## In2Al4As5Sb (P3m1, #156)
SOGGA results
VRH shear modulus G: 30.78 GPa
Young's modulus (Voigt–Reuss–Hill average): 79.57 GPa
c11: 108.1 GPa
c12: 46.07 GPa
c13: 34.56 GPa

## Ga4Al2As3Sb3 (P3m1)
GGA-PBEsol results
VRH shear modulus G: 32.89 GPa
Young's modulus (Voigt–Reuss–Hill average): 83.22 GPa
c11: 106.8 GPa
c12: 38.53 GPa
c13: 30.44 GPa
c33: 119.8 GPa

## Cd2SeTe (Pmn21)
bond-order (force field) results
VRH shear modulus G: 18.34 GPa
Young's modulus (Voigt–Reuss–Hill average): 48.22 GPa
Poisson's ratio (Voigt–Reuss–Hill average): 0.315
longitudinal wave velocity of the polycrystalline aggregate: 3.404 km s⁻¹
S-wave velocity of the polycrystalline material: 1.769 km s⁻¹
elastic-constant Debye temperature TD: 188.5 K

## Y3CoTe (P2_1/m, #11)
MACE-MPA-0 (machine-learned potential) results
VRH shear modulus G: 25.72 GPa
Young's modulus (Voigt–Reuss–Hill average): 67.13 GPa
Poisson's ratio (Voigt–Reuss–Hill average): 0.305
longitudinal wave velocity of the polycrystalline aggregate: 3.983 km s⁻¹
S-wave velocity of the polycrystalline material: 2.110 km s⁻¹
elastic-constant Debye temperature TD: 236.8 K

## nitrogen dioxide (P2_1/c, #14)
r2SCAN+D3(BJ) results
VRH shear modulus G: 7.17 GPa
Young's modulus (Voigt–Reuss–Hill average): 18.28 GPa
Poisson's ratio (Voigt–Reuss–Hill average): 0.274

## zinc telluride (R3m, #160)
r2SCAN meta-GGA results
VRH shear modulus G: 24.94 GPa
Young's modulus (Voigt–Reuss–Hill average): 64.08 GPa
c11: 85.63 GPa
c12: 35.68 GPa
c13: 26.05 GPa
expt.: ZnTe (F-43m): shear modulus 23.4 GPa, Young's modulus 61.1 GPa

## Nb15Sn (Pm-3m, #221)
MACE-MPA-0 (machine-learned potential) results
VRH shear modulus G: 24.74 GPa
Young's modulus (Voigt–Reuss–Hill average): 70.83 GPa
c11: 249.9 GPa
c12: 132.8 GPa
c44: 12.67 GPa
Poisson's ratio (Voigt–Reuss–Hill average): 0.431

## HfV2N (Cmc2_1, #36)
MACE-MPA-0 (machine-learned potential) results
VRH shear modulus G: 77.61 GPa
Young's modulus (Voigt–Reuss–Hill average): 203.6 GPa
Poisson's ratio (Voigt–Reuss–Hill average): 0.311
longitudinal wave velocity of the polycrystalline aggregate: 5.560 km s⁻¹
S-wave velocity of the polycrystalline material: 2.909 km s⁻¹
elastic-constant Debye temperature TD: 408.7 K

## CdInAsTe (R3m)
SG4 results
VRH shear modulus G: 18.32 GPa
Young's modulus (Voigt–Reuss–Hill average): 48.70 GPa
c11: 75.16 GPa
c12: 33.83 GPa
c13: 31.04 GPa
c33: 84.92 GPa

## Cr2Rh3 (I4/mmm)
MACE-MPA-0 (machine-learned potential) results
VRH shear modulus G: 117.9 GPa
Young's modulus (Voigt–Reuss–Hill average): 295.1 GPa
c11: 369.2 GPa
c12: 62.82 GPa
c13: 145.7 GPa
c33: 336.3 GPa

## Zr6FeMg5 (Immm)
PET-OMat-S (machine-learned potential) results
VRH shear modulus G: 27.35 GPa
Young's modulus (Voigt–Reuss–Hill average): 72.84 GPa
Poisson's ratio (Voigt–Reuss–Hill average): 0.332
longitudinal wave velocity of the polycrystalline aggregate: 4.805 km s⁻¹
S-wave velocity of the polycrystalline material: 2.412 km s⁻¹
elastic-constant Debye temperature TD: 290.4 K

## Hg2Be3Se5 (R3m)
SevenNet-0 (machine-learned potential) results
VRH shear modulus G: 17.13 GPa
Young's modulus (Voigt–Reuss–Hill average): 46.85 GPa
c11: 83.22 GPa
c12: 43.31 GPa
c13: 41.24 GPa
c33: 118.7 GPa